Computed values

At the r²SCAN level, Rb2NaCa4CuI12 (No. 12) shows a formation energy of -1.61 eV per atom.
According to r2SCANh, Ag4O2N2S (No. 7) (no spin) has a formation energy of -0.04 eV per atom.
At the r²SCAN level, Ni16Ge4Si4C (No. 8) (no spin) shows a formation energy of -0.25 eV per atom.
At the r2SCAN+rVV10 level, V2Te3 (C2/m) shows a formation energy of -0.54 eV per atom.
At the r2SCAN+rVV10 level, Ag2HgSnTe2S2 (No. 5) shows a formation energy of -0.21 eV per atom.
According to r²SCAN, MnFe3Co4 (R-3m) has a formation energy of -0.23 eV per atom.
At the r²SCAN level, Hf2Co17 (No. 166) shows a formation energy of -0.07 eV per atom.
At the r2SCAN+rVV10 level, Mg3Si4H4Br6 (No. 164) shows a formation energy of -0.88 eV per atom.
At the r²SCAN level, TlSr2MnMoReO12 (No. 15) shows a formation energy of -2.17 eV per atom.
According to r²SCAN, Li3Ca2PN4 (No. 4) has a formation energy of -1.06 eV per atom.
At the r2SCAN+rVV10 level, Ba40MoCBi15O15 (No. 8) shows a formation energy of -1.72 eV per atom.
In experiments on Fe3Al (Fm-3m), the formation enthalpy is -78 kJ/mol (assessed experimental data). According to r²SCAN, Fe3Al (Fm-3m) has a formation energy of -0.14 eV per atom.
Measurements on Pd16S7 (I-43m) find a formation enthalpy of -579 kJ/mol (give or take 0.016, at 298 K, by high-temperature mixing calorimetry). At the r²SCAN level, Pd16S7 (No. 217) shows a formation energy of -0.32 eV per atom.
At the r2SCAN+D4 level, ThTe2 (No. 62) shows a formation energy of -1.43 eV per atom.
At the r²SCAN level, Lu2Mo3O12 (Pbcn) shows a formation energy of -2.70 eV per atom.
According to r²SCAN, NaTaS2 (P63/mmc) has a formation energy of -1.37 eV per atom.
According to r²SCAN, Sc16Ge11Te (No. 81) has a formation energy of -0.93 eV per atom.
At the r²SCAN level, LiFe2Ir4Ga (No. 141) shows a formation energy of -0.30 eV per atom.
At the HSE level, Ag2BeGeO4 (No. 82) shows a formation energy of -1.37 eV per atom.
At the HSE level, KMn15S15Cl (R3m) shows a formation energy of -1.15 eV per atom.
At the r²SCAN level, CsHf2TaS6 (No. 193) shows a formation energy of -1.64 eV per atom.
According to r²SCAN, Zr5NiSb3 (No. 193) has a formation energy of -0.80 eV per atom.
At the r²SCAN level, Cs2MgCl4 (I4/mmm) shows a formation energy of -2.27 eV per atom.
At the r²SCAN level, Ba6Ca4V6O25 (No. 147) shows a formation energy of -3.10 eV per atom.
According to r²SCAN, Ta3Ni2Si (Fd-3m) has a formation energy of -0.43 eV per atom.
According to r2SCAN+rVV10, Na2MoO2F4·H2O (No. 19) has a formation energy of -2.33 eV per atom.
At the r²SCAN level, CuZr4Se4S4 (No. 216) shows a formation energy of -1.55 eV per atom.
At the HSEsol level, Na2Si25C24H15I (No. 1) shows a formation energy of -0.27 eV per atom.
At the r²SCAN level, La3Ru4Ge4 (No. 139) shows a formation energy of -0.74 eV per atom.
At the r²SCAN level, SrCaPrSbO6 (No. 2) shows a formation energy of -2.81 eV per atom.
At the r²SCAN level, Sc5Co4Ni4Si2 (No. 88) shows a formation energy of -0.54 eV per atom.
At the r2SCAN+rVV10 level, CaSc2Te4 (No. 10) shows a formation energy of -1.56 eV per atom.